Computed values

We ran PBEsol on Y2ScInN4 (space group P2/m) (-1.6% biaxial strain in the (001) plane) and found that its mean electron mass is 0.25 electron masses.

When AuInAl (space group F-43m) is calculated with SevenNet-l3i5 (machine-learned potential), the lowest optical phonon at the zone centre (negative if imaginary) is 120.5 cm⁻¹.

When niobium dioxide (space group Fm-3m) (at 6 GPa) is calculated with PBEsol, the volume is 9.8 Å³ per atom. As measured, NbO2 (I41/a) at ambient pressure has a volume of 11.72 Å³/atom (diffraction).

When hexagonal Li3Sb (space group P63/mmc) is calculated with HSE06@PBE, the computed band gap is 0.98 eV. Experiment gives Li3Sb (P63/mmc) a band gap of 1.0 eV (hexagonal, n-type).

When Na12In2CuAgO8 (space group Amm2) is calculated with PBE, the density is 2.993 g/cm³, the mean distance to the nearest neighbour is 2.180 Å, the lattice constant a is 4.585 Å, the lattice constant b is 13.84 Å, the lattice constant c is 14.08 Å and the mean distance from the In site to its 2 nearest neighbours is 2.147 Å.

When InAl2N2As (space group Imm2) is calculated with PET-OMat-S (machine-learned potential) (remark: without LO-TO splitting), the top optical phonon is 730 cm⁻¹.

When ZrTiSe4 (space group P-4m2) (at 0.5 GPa) is calculated with PBEsol (remark: doubtful), the density of states within about 0.2 eV of the Fermi level is 0.134 states/eV per atom.

When Mg3Cd2Zn3O8 (space group P3m1) (+3% uniaxial strain along [1-100]) is calculated with HSE06@PBE, the computed band gap is 2.14 eV.